Simulation summary

MS2 run on yttrium(III) selenide, free-standing 2D crystal, same cell size and shape as Bi2Se3 finished: E_vac − E_CBM = 4.51 eV
PBEsol run on ordered InAs0.75Sb0.25 in Pc finished: heat of formation = -0.15 eV/atom
r2SCAN run on B2 iron rhodium in Pm-3m finished: D(E) averaged from about 0.2 eV below to about 0.2 eV above E_F = 0.781 states/eV per atom, Fermi velocity averaged over the Fermi surface = 3.226 10⁵ m/s, spin polarization near the Fermi level = -80.99 %, G_H = 83.71 GPa, Hill Young's modulus E_H = 222.5 GPa, elastic tensor component C11 = 302.1 GPa [measured: Young's modulus 170 GPa (measured Young's modulus)]
r2SCAN run on NbW2Mo3 in C2/m, +0.8% biaxial strain in the (010) plane finished: lattice constant a = 9.599 Å, unit-cell edge length b = 4.477 Å, unit cell dimension c = 5.545 Å, calculated density = 12.76 g/cc, mean nearest-neighbour distance = 2.747 Å, shortest W–neighbor distance in the first coordination shell = 2.734 Å
PET-OMat-S (machine-learned potential) run on YGaN2 in Pmc21 finished: lowest q = 0 optical phonon frequency ν_opt (minus sign if imaginary) = 86.85 cm^-1
LDA run on Sr3MgPtO6 (strontium magnesium platinum oxide) in R-3c, +1.6% strain applied along the [1-100] axis (remark: doubtful) finished: conduction-band effective mass = 4.18 m_0
r2SCAN run on rock-salt cadmium telluride, (001) biaxial strain, ε = -4.5% finished: calculated density = 7.439 g/cc, mean nearest-neighbour distance = 2.905 Å, shortest Te–neighbor distance in the first coordination shell = 2.905 Å, maximum distance from Te to its first-shell neighbors = 3.174 Å, ε_zz (z normal to the (001) plane) = 4.322 % [measured: unstrained CdTe (cubic, F-43m): density 5.85 g/cm³]
r2SCAN run on MoReS4, sheet (remark: doubtful: it includes the strain energy of another functional's geometry) finished: heat of formation = -0.65 eV/atom